Q: What does HSE06 with spin-orbit coupling give for In2SbP (space group I-42d)?
A: The calculated band gap is 0.64 eV.

Q: What does r2SCANh give for Ti7HfO16 (space group #1)?
A: The cell volume per atom is 10.9 Å³ per atom.

Task: estimate the a search for surface states (r2SCAN) result for ZnCu2SiTe2S2 (space group #5) (face: (1 0 1)).
Answer: calculated energy range of the band gap covered by surface states 0.23 eV, calculated intrusion of filled surface bands into the bulk gap 0.00 eV and calculated extent of unoccupied surface states into the band gap 0.23 eV

Task: estimate the r2SCAN result for Co2CaSi3 (space group #139).
Answer: cell volume per atom 15.0 Å³ per atom

Q: What does r2SCAN+rVV10 give for LaBa3S4(10-1) (space group #13)?
A: The surface energy per unit area is 0.55 J m⁻².

Q: What does r2SCAN give for CdErCsTe3 (space group #63)?
A: The clamped-ion permittivity ε_∞ computed with the r2SCAN functional is 6.37.

Task: estimate the HSE06 result for ZnAg2GeTe3S (space group #8).
Answer: calculated minimum direct energy gap 0.51 eV and calculated band gap with SOC 0.41 eV

Task: estimate the RPBE result for GaZnAu(111) (space group #216) (remark: relaxed again to a volume 8% larger than its try's).
Answer: ΔE_H (RPBE) 0.23 eV

Task: estimate the r2SCAN+rVV10 result for cristobalite-like GeSe2 (space group #122).
Answer: cell volume per atom 27.1 Å³ per atom

Q: What does r2SCAN give for a neutral Mn vacancy in MnPt5Si (space group P4/mmm)?
A: The change in net spin moment caused by a single vacancy is -4.88 μB.

Task: estimate the r2SCAN, against HSE06's band edges result for Li_i in Ga5Sc3O12 (space group #230).
Answer: donor ionisation energy (E_C − E_D) 0.70 eV and deepest defect level measured from the nearest band edge 0.70 eV

Q: What does r2SCAN+rVV10 give for Ho4Se3 (space group #166)?
A: The formation energy per atom is -1.71 eV per atom.

Task: estimate the r2SCAN+rVV10 result for ZrSn(BO3)2 (space group R-3).
Answer: density ρ 4.53 g/cm³, ΔE vs. competing phases 100 meV atom⁻¹ and atomisation energy per atom 6.57 eV per atom

Task: estimate the HSE06 result for Bi2Se2S (space group #62).
Answer: calculated minimum direct energy gap 1.54 eV

Q: What does the study of doping limits (r2SCAN, against HSE06's band edges) give for SnIn2Te (space group #122)?
A: The n-type pinning energy below the CBM is -0.529 eV and the p-type Fermi-level pinning energy above the valence-band maximum is 0.11 eV.

Task: estimate the derived from HSE06, and from the study of doping limits (r2SCAN, against HSE06's band edges) result for AlInO3 (space group #194).
Answer: doping-limit window width 3.95 eV

Task: estimate the vdW-DF-cx result for Sc2GeTe4 (space group R-3m).
Answer: magnetization M 0.00 Bohr magnetons per atom

Q: What does r2SCAN give for Sc2PbO2 (space group #139)?
A: The cell volume per atom is 17.5 Å³ per atom.

Task: estimate the r2SCAN result for Hf4C3N (space group I4/mmm).
Answer: cell volume per atom 12.3 Å³ per atom

Q: What does r2SCAN give for a neutral C vacancy in Hf2InC MAX phase (space group P63/mmc) (C-rich)?
A: The formation energy is 3.89 eV.

Task: estimate the r2SCAN result for HfCs2S3 (space group #63).
Answer: magnetization M 0.00 Bohr magnetons per atom

Task: estimate the r2SCAN result for Cu2Mg (space group #194).
Answer: magnetization M 0.00 Bohr magnetons per atom

Task: estimate the r2SCAN result for Co20Mn3B6(111) (space group #225).
Answer: ΔE_F* (r2SCAN) -0.711 eV

Q: What does r2SCAN+rVV10 give for SnMgN2(10-14) (space group #166)?
A: The valence band maximum below the vacuum level is 4.70 eV.

Q: What does r2SCAN give for B_i in SnGe7 (space group #215) (remark: with the framework broken)?
A: The E_b of one added B atom is -3.20 eV.

Q: What does r2SCAN+rVV10 give for BeMgSi2P4 (space group #5)?
A: The calculated band gap is 1.57 eV.

Task: estimate the r2SCAN+rVV10 result for beta-Ga2Se3 (space group Cc).
Answer: formation energy per atom -0.69 eV per atom
Experimentally, Ga2Se3 (phase not stated) has a formation enthalpy of -406 kJ/mol, or -0.841 eV/atom (298 K, emf cell).

Task: estimate the r2SCAN+rVV10 result for GdIBr2 (space group #12).
Answer: energy barrier for interlayer sliding 1.76 meV Å⁻²

Q: What does r2SCAN give for V3Ti (space group #65)?
A: The magnetization M is 0.00 Bohr magnetons per atom.

Q: What does r2SCAN give for D023 Pd3Mn?
A: The cell volume per atom is 14.9 Å³ per atom.
In experiments on Pd3Mn (I4/mmm), the volume is 14.83 Å³/atom (diffraction).

Q: What does RPBE give for AlHf3(0001) (space group #194)?
A: The ΔE_ads(CO) at the RPBE level is -2.194 eV.

Q: What does r2SCAN+U give for the (010) surface of orthorhombic CrVO4 (space group Cmcm) (on: cation)?
A: The adsorption energy of NH3 at a cation site is -1.52 eV.